Calculated properties

formula, symmetry, method, volume [Å³ per atom], expt.
In₃AlSb₄, P-43m, r²SCAN+rVV10, 33.2, -
Ta₂AlC MAX phase, P6₃/mmc, r2SCAN meta-GGA, 14.2, -
Ti₃Al₂O, P4₁32, r2SCAN meta-GGA, 13.6, -
TlBa₂FeO₅, Ima2, r²SCAN+U, 16.7, -
Ba₂Si₃, Cmcm, r2SCAN meta-GGA, 27.5, -
lisiguangite (BiCuPtS₃), -, r2SCAN meta-GGA, 20.2, volume = 20.32 Å³/atom (diffraction)
NdRh3H6, Cm, r2SCAN meta-GGA, 8.8, -
CuHg₂InS₄, I-4, r2SCAN meta-GGA, 23.5, -
La₄ZrN₅, C2/m, r2SCAN meta-GGA, 17.0, -
Y₂Ti₃O₉, Pnma, HSE06 hybrid DFT, 11.6, -
Sr₂Pd₃Sb₄, I4/mmm, r2SCAN meta-GGA, 25.1, -
Ca₂P₂Se₆, R-3, r²SCAN+rVV10, 26.8, Ca2P2Se6 (P21/c): volume = 24.90 Å³/atom (diffraction)